With r²SCAN+rVV10, we obtain for a (170)-oriented Pb5ZrTi4O15 surface in Cmm2, no. 35 a surface energy γ of 1.06 J/m².

With r2SCAN meta-GGA, we obtain for a (11-20)-oriented Zr5AgBi3 surface in P63/mcm, no. 193 a vacuum work function of 3.68 eV.

Calculations on LiMgAlH6 in P63, no. 173 with r2SCAN meta-GGA yield a mass loss as H2 in the first decomposition step of 3.14 %.

With r²SCAN+U, we obtain for LiLa2MoO6 in P21/c, no. 14 a maximum on-site magnetic moment of 0.51 μ_B, a volume magnetization μ0M of 0.09 T and an energy advantage of parallel spin alignment over the best alternative arrangement of 1 meV per magnetic atom.

With r2SCAN meta-GGA, we obtain for a (100)-oriented MnFe7 surface in I4/mmm, no. 139 a surface energy γ of 2.32 J/m².

Calculations on Ga2GeSe in I-42d, no. 122 with r²SCAN+rVV10 yield a V/N of 23.4 Å³ per atom.

With optB86b-vdW, we obtain for HfAg in P4/nmm, no. 129 a crystal density of 12.44 g/cm3, an energy relative to the most stable decomposition products of -29 meV/atom and a DOS at the Fermi level of 0.53 per eV per atom.

Calculations on fluorite-type NbH2 with r2SCAN meta-GGA yield a rigidity modulus of 83 GPa and a modulus of elasticity in tension of 216 GPa.

Calculations on delta-AuSn in P63/mmc with r2SCAN meta-GGA yield a V/N of 23.0 Å³ per atom. In the lab, it shows a volume of 22.35 Å³/atom (diffraction).

With derived from r²SCAN and from the RPA on formation and cohesion (on r²SCAN's orbitals), we obtain for ScTi3N4 in Cmmm, no. 65 a discrepancy in energy of formation between the random-phase approximation and the exchange-correlation functional of 0.153 eV atom⁻¹.

Calculations on Th2IrAu in R-3m with r2SCAN meta-GGA yield an enthalpy of formation of -0.91 eV atom⁻¹.

Calculations on Cs2LiAlF6 in P-3m1, no. 164 with r2SCAN meta-GGA yield a crystal density of 4.16 g/cm3, an energy relative to the most stable decomposition products of -15 meV/atom and a cohesive energy per atom of 4.64 eV atom⁻¹.

With r²SCAN+U, we obtain for Mn2VO3(PO4) in Cm, no. 8 a rigidity modulus of 36 GPa and a modulus of elasticity in tension of 96 GPa.

With r2SCAN meta-GGA, we obtain for CrB-type LaGa a V/N of 28.1 Å³ per atom.

Calculations on the (0001) surface of Sn3Se4 in R-3m with r²SCAN+rVV10 yield a surface energy γ of 0.17 J/m².

Calculations on Cu2CdSnTeSe3 in Cm, no. 8 with HSEsol yield an enthalpy of formation of -0.44 eV atom⁻¹.

Calculations on defect chalcopyrite MgGa2Se4 with HSE06 hybrid DFT yield a computed minimum direct energy gap of 2.97 eV. In the lab, it shows a band gap of 2.96 eV (defect chalcopyrite-like, tetragonal, powder, 300 K, UV-Vis-NIR diffuse reflectance).

With r²SCAN+rVV10, we obtain for Li2MgCl4 in Imma, no. 74 a rigidity modulus of 15 GPa and a modulus of elasticity in tension of 39 GPa.

Calculations on NiAs-type ScTe in P63/mmc, no. 194 with DFT (PBEsol) yield a bulk modulus of 71 GPa.

Calculations on MnAl2O4 spinel in Fd-3m with r²SCAN+U yield a net spin moment of 0.00 μB/atom.

Calculations on BaIn2Sb4 in Pnma with G₀W₀@r²SCAN (with r²SCAN's spin-orbit coupling added) yield a computed direct bandgap Eg,dir (G0W0 with SOC) of 0.59 eV and a computed direct QP gap minus fundamental QP gap (G_0W_0, SOC included) of 0.06 eV.

With r²SCAN+rVV10, we obtain for Cs2RbYBr6 in Fm-3m a crystal density of 3.65 g/cm3, an energy relative to the most stable decomposition products of 55 meV/atom and a cohesive energy per atom of 3.65 eV atom⁻¹.

With r2SCAN meta-GGA, we obtain for the (331) surface of fcc Hg in Fm-3m (remark: perhaps lowered by a distortion) a surface energy γ of 0.16 J/m².

Calculations on Li2AgF3 in P-3m1 with r²SCAN+rVV10 yield an enthalpy of formation of -2.50 eV atom⁻¹.